At the r2SCAN level, Zr2InN MAX phase (ε_[0001] = -0.75%, uniaxial) shows a lowest zone-center optical phonon frequency (negative if imaginary) of 67.45 cm-1.

According to WC, SrSnF6 (P312, No. 149) (sheared by +1.8% between the [11-20] and [1-100] axes) has a total energy per atom referenced to zero strain of 0.087 meV/atom and a shear stress τ of 0.105 GPa.

At the r2SCAN level, Zn6S2Te3Se (P1, No. 1) shows a formation energy of -0.72 eV/atom.

At the HSE06 level, RbZnSbCl6 (P312, No. 149) shows a formation energy of -1.29 eV/atom.

According to PBEsol, Heusler YCu2In (Fm-3m) has a lattice parameter along the a axis of 6.539 Å, a ρ of 7.857 g cm⁻³ and a ⟨d_NN⟩ of 2.832 Å. In the lab, it shows a = 6.601 Å (diffraction).

According to BEEF-vdW, HfPdCuGa2 (I-4m2, No. 119) (constrained to the HfPdCuSi2 lattice) has a calculated bandgap energy of 0.00 eV.

According to r2SCAN, LaYO3 (P2_1/m, No. 11) has a Debye temperature Θ_D from the average sound velocity of 344.8 K.

According to PBEsol, SrAl2Te4 (I422, No. 97) (under biaxial strain of -2.25% in the (001) plane, other dimensions fixed) has a calculated minimum direct energy gap of 1.488 eV.

At the PBEsol+D3(BJ) level, PNO (I2_12_12_1, No. 24) (ε_[100] = +1.6%, uniaxial) shows a total energy per atom referenced to zero strain of 0.792 meV/atom and a uniaxial normal stress (compression negative) of 1.399 GPa.

At the LDA level, MnFeB2 (Amm2, No. 38) (under biaxial strain of +4.5% in the (001) plane, other dimensions fixed) shows a magnetization M of 0.87 μ_B/atom. Experiment gives unstrained MnFeB2 (alloy, Pnma) a saturation moment per atom of 0.6816 μB (magnetometry).

At the HSE06+D3 level, orthorhombic Sb2Se3 (Pnma) (-1% uniaxial strain along [001]) shows a calculated minimum direct energy gap of 1.405 eV, a total energy per atom referenced to zero strain of 0.294 meV/atom and a uniaxial normal stress (compression negative) of -0.305 GPa. In the lab, unstrained Sb2Se3 (orthorhombic, Pnma) shows a smallest direct gap of 1.17 eV (298 K).

At the PET-OMat-S (machine-learned potential) level, HfNb2Pt (P42/mmc) shows a Hill-averaged shear modulus G_H of 71.11 GPa, a VRH-averaged elastic modulus E of 188.0 GPa, an elastic stiffness coefficient c11 of 311.8 GPa, an elastic stiffness coefficient c12 of 130.8 GPa, an elastic stiffness coefficient c13 of 95.46 GPa and an elastic stiffness coefficient c33 of 318.1 GPa.

At the r2SCAN level, Si3CGe2 (I-4m2) shows a formation energy of 0.28 eV/atom.

At the r²SCAN+D3(BJ) level, Ti4N4At3Br (Fmm2, No. 42) shows a volume per atom of 21.1 A^3/atom.

At the PBEsol level, ZrPtSi2 (R-3m, No. 166) shows a lowest zone-center optical phonon frequency (negative if imaginary) of 128.1 cm-1, a phonon-limited in-plane resistivity ρ_ab at 300 K of 22.51 micro-ohm cm, a ρ_c (phonon-limited, 300 K) of 17.71 micro-ohm cm, an electron-phonon mass enhancement parameter λ of 0.286 and an electronic MFP λ_e (T = 300 K) of 11.66 nm.

At the HSE06 level, Pt2CdGa (P4/mmm) shows a formation energy of -0.65 eV/atom.

According to LDA, CdZn4SeTe4 (R3m) has a formation energy of -0.43 eV/atom.

At the PET-OMAD-S (machine-learned potential) level, monoclinic HfO2 (P21/c) (at 4 GPa) shows a K_0 of 182 GPa. In experiments on HfO2 (P21/c), the bulk modulus is 195 GPa (X-ray diffraction under pressure).

At the HSE06 level, Ti3Zn (I4/mmm, No. 139) shows a calculated bandgap energy of 0.00 eV.

According to r2SCAN, VSi2 (Fddd) (-1.5% biaxial strain in the (100) plane, other dimensions held) has a mean density of states in a window of roughly ±0.2 eV centred on E_F of 0.431 states/eV per atom, a total energy per atom referenced to zero strain of 8.715 meV/atom and a half-trace of the in-plane stress tensor (compression negative) of -7.755 GPa.

At the r2SCAN level, Na2Ga2Se3Te (C2, No. 5) shows a hole eff. mass (directional harmonic avg.) of 0.508 m_0.

According to r²SCANh, CsKCd2SPo2 (Cm, No. 8) (+2.4% (001) biaxial strain) has a volume per atom of 38.3 A^3/atom.

At the optB88-vdW level, La2PdCuGe2 (P-6m2, No. 187) shows a mean density of states in a window of roughly ±0.2 eV centred on E_F of 0.567 states/eV per atom.

According to HSE12s, Al4NAs2P (R3m, No. 160) (remark: without LO-TO splitting) has a highest Γ-point phonon frequency of 724 cm-1.

According to HSE06, FeIr2Mg3 (P4/mmm, No. 123) (remark: not the ground state) has a volume per atom of 15.3 A^3/atom.

According to PBEsol, Ga2AsPSe6Te2 (P1, No. 1) has a lowest zone-center optical phonon frequency (negative if imaginary) of 28.17 cm-1.

At the r2SCAN level, Mg2HgZnSe4 (I-42m) (remark: without LO-TO splitting) shows a highest Γ-point phonon frequency of 287 cm-1.

At the vdW-DF-C09 level, Zn2AsI (I-42d, No. 122) shows a hole eff. mass (directional harmonic avg.) of 0.239 m_0 and a highest zone-center phonon frequency of the computed cell of 314.5 cm-1.

At the PBEsol level, HfPdGe (F-43m, No. 216) (remark: without LO-TO splitting) shows a highest Γ-point phonon frequency of 207 cm-1.

According to r2SCAN, CuInZrSe3 (P2_1/m, No. 11) has a hole eff. mass (directional harmonic avg.) of 0.386 m_0.

At the HSE06 level, Sr3CaO4 (Pm-3m, No. 221) shows a volume per atom of 16.5 A^3/atom.

At the r2SCAN level, Mg4BiAsN6 (Cm) shows a volume per atom of 13.2 A^3/atom.